| Formula | Space group | Method | Plasma frequency [eV] | Rms Fermi velocity [×10⁵ m/s] | Resistivity times mean free path [×10⁻¹⁶ Ω m²] | Lowest plasma frequency [eV] | Highest plasma frequency [eV] | Resistivity times mean free path along best axis [×10⁻¹⁶ Ω m²] | expt. |
|---|---|---|---|---|---|---|---|---|---|
| Ti | Fmmm | r2SCAN | 4.75 | 3.69 | 8.39 | 4.36 | 5.25 | 6.76 | Ti (P63/mmc): plasma energy = 2.52 eV (Drude fit by eye to infrared optical constants) |
| Zr2TiNi | P4mm | r2SCAN | 3.40 | 2.73 | 12.4 | 2.93 | 3.62 | 11.2 | - |
| strontium lanthanum yttrium telluride Sr3LaY2Te6 | C2/m | r²SCAN+rVV10 | 3.59 | 6.04 | 23.9 | 2.99 | 3.87 | 20.8 | - |
| calcium tantalum platinum germanide Ca2TaPt3Ge4 | P-4m2 | r2SCAN | 3.44 | 4.79 | 22.9 | 1.16 | 4.13 | 16.4 | - |
| Ca2Cu3Si | Cm | r2SCAN | 2.93 | 3.62 | 24.0 | 2.19 | 3.66 | 17.9 | - |
| vanadium aluminum tin antimonide V12AlSn2Sb | Pmmm | r2SCAN | 1.85 | 1.37 | 21.1 | 1.77 | 1.93 | 20.0 | - |
| BaYPd4In2 | P-6m2 | r2SCAN | 4.74 | 6.48 | 14.9 | 2.66 | 5.49 | 11.3 | - |
| Pd8Zn2Bi | C2/m | r2SCAN | 4.06 | 5.33 | 17.2 | 3.35 | 4.83 | 12.4 | - |
| samarium iron silicide SmFeSi | P4/nmm | r2SCAN | 1.83 | 1.95 | 32.8 | 1.72 | 2.04 | 28.2 | - |
| Ta3Nb2Ru | Imma | r2SCAN | 5.62 | 5.18 | 8.85 | 5.01 | 6.42 | 7.30 | - |
| V2Ni9Ag | P4/mmm | r2SCAN | 2.51 | 2.95 | 26.0 | 1.45 | 2.90 | 20.0 | - |
| Ag-In-Al compound Ag6In2Al | C2/c | r2SCAN | 6.77 | 10.7 | 12.2 | 5.97 | 7.38 | 10.8 | - |